Task: estimate the HSE06@PBE result for PbF2 [P212121, orthorhombic] (with the lattice vectors of SnF2).
Answer: calculated band gap 5.5 eV
Experiment gives unstrained PbF2 (Fm-3m) a band gap of 5.84 eV (298 K, reflectance).